First-principles data

CoAgAl6 (R3m) | GGA-PBEsol | magnetization M 0.1 Bohr magnetons per atom
Fe3CoMn2 (C2/m), +1.6% biaxial strain in the (001) plane | HSE06 hybrid DFT | magnetization M 2.9 Bohr magnetons per atom
L10 NiFe, strained +3.38% in shear between [001] and [100] | SCAN+rVV10 | magnetization M 1.7 Bohr magnetons per atom [observed: unstrained Fe0.5Ni0.5 (alloy, Fm-3m): saturation moment per atom 1.69 μB (experimental value quoted from Swartzendruber et al.)]
Cs2KMoF6 (Fm-3m) | r²SCAN+rVV10 | magnetization M 0.3 Bohr magnetons per atom
HFeOSe (Pm) | revTPSS | magnetization M 0.1 Bohr magnetons per atom
ZnRuPd6 (P4/mmm) | GGA-PBEsol | magnetization M 0.2 Bohr magnetons per atom
MnN (I4/mmm), -1% biaxial strain in the (001) plane | PBEsol+SOC | magnetization M 0.0 Bohr magnetons per atom
CrAu3 (Pm-3m), (001)-plane biaxial strain: -2% | r2SCAN meta-GGA | magnetization M 1.2 Bohr magnetons per atom
β-BiFeO3 (Pnma) | HSE06 hybrid DFT (remark: not the ground state) | magnetization M 1.0 Bohr magnetons per atom [observed: BiFeO3 (perovskite): saturation moment per atom 0.01 μB (in a saturating field, 5 K, weak ferromagnetism of canted antiferromagnet, epitaxial film, SQUID magnetometry)]
SnReS4 (C2/m), pressure: 6 GPa | HISS | magnetization M 0.3 Bohr magnetons per atom
NpMn2Ge2 (I4/mmm) | r2SCAN meta-GGA (remark: not the ground state) | magnetization M 2.3 Bohr magnetons per atom
RhFeNi2O6 (R3), R3 configuration, 75% heteroatomic pairs | HSE06 hybrid DFT (remark: doubtful: the run may have ended in a false, metastable or unconverged electronic or spin state) | magnetization M 0.3 Bohr magnetons per atom
Mn3NbZn8 (P3m1), at 10 GPa | r2SCAN meta-GGA | magnetization M 0.7 Bohr magnetons per atom
Mn3Sn (P63/mmc) | HSE06 hybrid DFT | magnetization M 2.6 Bohr magnetons per atom
MnFeSe2 (P-4m2) | rev-vdW-DF2 | magnetization M 0.7 Bohr magnetons per atom
MoMnIrGe (F-43m), uniaxial strain ∥ [001]: -2% | GGA-PBEsol (remark: doubtful) | magnetization M 0.5 Bohr magnetons per atom